BEEF-vdW predicts that LuNbO₄ (I4₁/a) (fixed LuBiO₄ cell) has a harmonic mean of the directional hole effective masses of 2.558 m0. DFT-PBEsol predicts that NaBiS₂ (R3m) has a harmonic mean of the directional hole effective masses of 0.880 m0, a shear modulus (VRH average) of 18.31 GPa, an E_Hill of 48.13 GPa, an elastic tensor component C11 of 84.19 GPa and an elastic tensor component C12 of 28.63 GPa. DFT-PBEsol gives YBO2Se (Cmc21) (-1.2% uniaxial strain along [010]) (remark: doubtful) a harmonic mean of the directional hole effective masses of 0.675 m0. DFT (LDA) predicts that ε-TeI₄ (+1.5% uniaxial deformation along [001]) (remark: doubtful) has a harmonic mean of the directional hole effective masses of 1.459 m0. r2SCAN+rVV10 predicts that Sn₂SeTe (Cm) (+1% uniaxial deformation along [100]) has a harmonic mean of the directional hole effective masses of 0.175 m0, a strain-induced change in total energy of 0.446 meV atom⁻¹ and an applied uniaxial stress (σ > 0 for tension) of 0.497 GPa. r2SCAN+rVV10 gives Li₂SiSe₂S (Cmc2₁) a harmonic mean of the directional hole effective masses of 0.882 m0. DFT-r2SCAN gives RbHg2ScTe4 (I222) (+2.25% shear strain between [010] and [100]) a harmonic mean of the directional hole effective masses of 1.506 m0, a strain-induced change in total energy of 0.696 meV atom⁻¹ and a shear stress of 0.248 GPa. SOGGA predicts that CdBH₅ (C2/c) has a harmonic mean of the directional hole effective masses of 0.826 m0. DFT-PBEsol predicts that CsK₂AsO₄ (I4̄2m) (+0.5% uniaxial deformation along [110]) (remark: doubtful) has a harmonic mean of the directional hole effective masses of 3.353 m0. DFT-PBEsol gives K2PtBr6 (P4/mnc) (+0.75% biaxial strain in the (001) plane) (remark: doubtful) a harmonic mean of the directional hole effective masses of 1.105 m0. r2SCAN+D3(BJ) predicts that C₃Br₃N₃ (C2/c) (remark: doubtful) has a harmonic mean of the directional hole effective masses of 1.577 m0. rev-vdW-DF2 gives Ga₅Al₃Te₃Se₅ (P3m1) (at 1 gigapascals) a harmonic mean of the directional hole effective masses of 0.249 m0. GLLB-SC gives LiHS (Pmc21) a harmonic mean of the directional hole effective masses of 1.102 m0. DFT (LDA) gives MgSnPSb (I212121) (on the lattice of MgSnPAs) a harmonic mean of the directional hole effective masses of 0.195 m0. rev-vdW-DF2 gives Lu2CCl2 (R-3m) (at 1 GPa) (remark: doubtful) a harmonic mean of the directional hole effective masses of 0.894 m0. WC predicts that BaSBr (C2/m) has a harmonic mean of the directional hole effective masses of 2.741 m0. TM gives C₃₀H₃₆Br₂N₂O₄ (P1̄) (remark: doubtful) a harmonic mean of the directional hole effective masses of 3.742 m0. r2SCAN+D3(BJ) gives C₂H₆N₁₀O₂ (P1̄) (remark: doubtful) a harmonic mean of the directional hole effective masses of 4.897 m0. optB88-vdW predicts that C₂₀H₂₈Br₂O₄ (P2₁/c) (at 4 gigapascals) has a harmonic mean of the directional hole effective masses of 3.459 m0. rev-vdW-DF2 gives CuSiO₃ (Pmma) ((001)-plane biaxial strain: -2.4%) (remark: not the ground state; doubtful: the gap is so narrow that the bands may be inverted) a harmonic mean of the directional hole effective masses of 2.193 m0. DFT-r2SCAN gives YTaN₂O (P4mm) (remark: doubtful) a harmonic mean of the directional hole effective masses of 0.514 m0. DFT (LDA) gives Sb₂SSe₂ (C2/m) (at 0.5 gigapascals) (remark: doubtful) a harmonic mean of the directional hole effective masses of 0.406 m0. r2SCAN+D3(BJ) gives Al2CF2 (R-3m) (remark: doubtful) a harmonic mean of the directional hole effective masses of 0.546 m0. vdW-DF-cx predicts that NiN4H6O4 (C2/m) (at 6 GPa) (remark: doubtful) has a harmonic mean of the directional hole effective masses of 7.001 m0. r2SCAN+D3(BJ) gives C14H12N2O4 (P-1) (+1.6% biaxial strain in the (001) plane) (remark: doubtful: the cell may not be fully relaxed) a harmonic mean of the directional hole effective masses of 4.064 m0. rVV10 gives C₈H₆S₂ (P2₁/c) (+1.5% uniaxial deformation along [001]) a harmonic mean of the directional hole effective masses of 3.703 m0, a strain-induced change in total energy of 0.081 meV atom⁻¹ and an applied uniaxial stress (σ > 0 for tension) of 0.111 GPa. DFT-HSE06 gives Cd₂TeSO₈ (P4̄m2) (fixed Mg₂TeSO₈ cell) (remark: doubtful) a harmonic mean of the directional hole effective masses of 2.525 m0. Measurements on unstrained Bi2O2Se (I4/mmm) find a hole mass of 0.3 m_e (single crystal, transverse, ARPES). LAK gives Bi₂O₂Se (I4/mmm) (-1.5% uniaxial deformation along [100]) a harmonic mean of the directional hole effective masses of 0.550 m0, a strain-induced change in total energy of 1.806 meV atom⁻¹ and an applied uniaxial stress (σ > 0 for tension) of -1.888 GPa. DFT-PBEsol gives Cu₃TaS₃Te (R3m) (-2% uniaxial deformation along [11̄00]) a harmonic mean of the directional hole effective masses of 0.564 m0, a strain-induced change in total energy of 1.716 meV atom⁻¹ and an applied uniaxial stress (σ > 0 for tension) of -1.221 GPa. vdW-DF gives Na₅H₄F (R3̄m) a harmonic mean of the directional hole effective masses of 2.458 m0. DFT-r2SCAN predicts that Na2ZnSnSe4 (I-42m) (at 1 GPa) has a harmonic mean of the directional hole effective masses of 0.628 m0. DFT-PBEsol predicts that Cs₄Rb₄ZnHgBi₄ (C2/m) (at 1 gigapascals) (remark: doubtful) has a harmonic mean of the directional hole effective masses of 0.967 m0.